{"formula": "chalcopyrite CdGeAs2", "sg": "I-42d", "case": "+1.5% biaxial strain in the (001) plane, other dimensions held", "xc": "DFT-r2SCAN", "remark": "doubtful: differences from other cells or methods may come from unequal k-meshes, smearings or other settings", "lowest optical phonon at the zone centre (negative if imaginary) [cm⁻¹]": 48.85}
{"formula": "VTi₂", "sg": "P6̄m2, No. 187", "xc": "DFT-r2SCAN", "density of states within about 0.2 eV of the Fermi level [states/eV per atom]": 1.293, "mean Fermi velocity [10⁵ m/s]": 2.252}
{"formula": "C15 Ni₂Hf", "xc": "MACE-MPA-0 (machine-learned potential)", "volume [Å³ per atom]": 14, "experiment": "volume = 13.72 Å³/atom (diffraction)"}
{"formula": "Al₂InAs₂Sb", "sg": "Imm2, No. 44", "case": "-0.8% uniaxial strain along [010]", "xc": "PET-OMAD-S (machine-learned potential)", "volume [Å³ per atom]": 26}
{"formula": "CuPt-ordered GaAs₀.₅Sb₀.₅", "sg": "R3m, No. 160", "xc": "DFT-PBEsol", "lowest optical phonon at the zone centre (negative if imaginary) [cm⁻¹]": 46.80}
{"formula": "Si₃Ge₂Sn", "sg": "P3m1, No. 156", "case": "+0.5% biaxial strain in the (0001) plane", "xc": "GW (G0W0 from PBE)", "calculated band gap [eV]": 0.5}
{"formula": "ZnAu₂SiS₄", "sg": "I4̄2m, No. 121", "xc": "BLYP", "electron effective mass [electron masses]": 0.10}
{"formula": "orthorhombic MgGeN2", "sg": "Pna21", "xc": "DFT-PBE", "static dielectric constant": 9}
{"formula": "TiVSi4", "sg": "Amm2", "xc": "DFT (LDA)", "formation energy [eV per atom]": -0.5}
{"formula": "ordered Sn₀.₁₂₅Si₀.₃₇₅Ge₀.₅", "sg": "Amm2, No. 38", "case": "-3% biaxial strain in the (010) plane", "xc": "DFT-PBEsol", "energy relative to the unstrained cell [meV/atom]": 18.52, "mean in-plane stress, positive in tension [GPa]": -3.664}
{"formula": "MoTiCSi", "sg": "R3m, No. 160", "case": "+2.4% shear strain between [11-20] and [1-100]", "xc": "PET-OMat-S (machine-learned potential)", "energy relative to the unstrained cell [meV/atom]": 1.387, "shear stress [GPa]": 1.401}
{"formula": "ordered W₀.₃₇₅Mo₀.₆₂₅N", "sg": "P3m1, No. 156", "xc": "revTPSS", "remark": "doubtful: the average over energy may be far from the value at the Fermi level itself, and can even change the other way", "density of states within about 0.4 eV of the Fermi level [states/eV per atom]": 0.395}
{"formula": "AgBa₂Sb", "sg": "Fm3̄m, No. 225", "xc": "TPSS", "lowest optical phonon at the zone centre (negative if imaginary) [cm⁻¹]": 57.29}
{"formula": "SnInO₃Br", "sg": "Pmmm, No. 47", "case": "+1.6% biaxial strain in the (001) plane", "xc": "MACE-MPA-0 (machine-learned potential)", "energy relative to the unstrained cell [meV/atom]": 6.049, "mean in-plane stress, positive in tension [GPa]": 3.501}
{"formula": "GaAl₂ScO₆", "sg": "R3, No. 146", "xc": "DFT (LDA)", "remark": "doubtful: it includes the strain energy of another functional's geometry", "formation energy [eV per atom]": -3.2}
{"formula": "HfBaO₂S", "sg": "P4/mmm, No. 123", "xc": "DFT-PBEsol", "electron effective mass [electron masses]": 0.38}
{"formula": "TaAlO₄", "sg": "I4̄m2, No. 119", "xc": "AM05", "calculated smallest direct gap [eV]": 2.538}
{"formula": "ordered W₀.₅Mo₀.₅S₂", "sg": "P6̄m2, No. 187", "case": "+2% uniaxial strain along [11-20]", "xc": "GFN1-xTB (tight binding)", "remark": "doubtful: it relaxed to a cell whose proportions differ from the given one's by over 8%; without LO-TO splitting", "highest zone-center phonon [cm⁻¹]": 440}
{"formula": "Zn2HgTe3", "sg": "I-4m2", "xc": "PET-OMat-S (machine-learned potential)", "remark": "without LO-TO splitting", "highest zone-center phonon [cm⁻¹]": 175}
{"formula": "Ag₂Y", "sg": "I4/mmm, No. 139", "xc": "MACE-MPA-0 (machine-learned potential)", "remark": "without LO-TO splitting", "highest zone-center phonon [cm⁻¹]": 149}
{"formula": "InIrP", "sg": "F4̄3m, No. 216", "xc": "DFT-PBE", "volume [Å³ per atom]": 19}
{"formula": "Sb₂TiAlO₆", "sg": "Pmm2, No. 25", "xc": "DFT-PBE", "formation energy [eV per atom]": -2.0}
{"formula": "ZrTiPb₂O₆", "sg": "P4mm, No. 99", "xc": "DFT-PBEsol", "density [g/cm³]": 8.041, "mean distance to the nearest neighbour [Å]": 2.067, "lattice constant a [Å]": 3.994, "lattice constant c [Å]": 8.406, "mean distance from the Zr site to its 6 nearest neighbours [Å]": 2.106}
{"formula": "rock salt HfC", "sg": "Fm3̄m, No. 225", "xc": "DFT-PBEsol", "volume [Å³ per atom]": 12}